DFT results

PET-OMat-S (machine-learned potential) predicts that ordered CuIn0.5Ga0.5SeTe (space group C2) has a volume per atom of 27 Å³ per atom. DFT (PBEsol) gives ordered SrZn2In0.5Ga0.5Ge (space group Amm2) a volume per atom of 20 Å³ per atom. r2SCAN meta-GGA predicts that the V-Sn compound V2Sn (space group I4/mmm) (-1% equibiaxial strain in (100)) has a volume per atom of 16 Å³ per atom. DFT (PBEsol) gives the V-Pt compound VPt3 (space group Pm-3m) a volume per atom of 14 Å³ per atom. In the lab, VPt3 (Pm-3m) shows a volume of 14.59 Å³/atom (diffraction). DFT (PBEsol) predicts that the copper cadmium aluminum sulfide CuCdAlS3 (space group Cm) (-2% equibiaxial strain in (001)) has a volume per atom of 20 Å³ per atom. r2SCAN meta-GGA gives Ga2AlP2N (space group Cm) a volume per atom of 17 Å³ per atom. optPBE-vdW predicts that tungsten ditelluride (space group R3m) has a volume per atom of 27 Å³ per atom. r2SCAN meta-GGA gives ordered Ga0.8Al0.2P0.8As0.2 (space group I-4m2) a volume per atom of 21 Å³ per atom.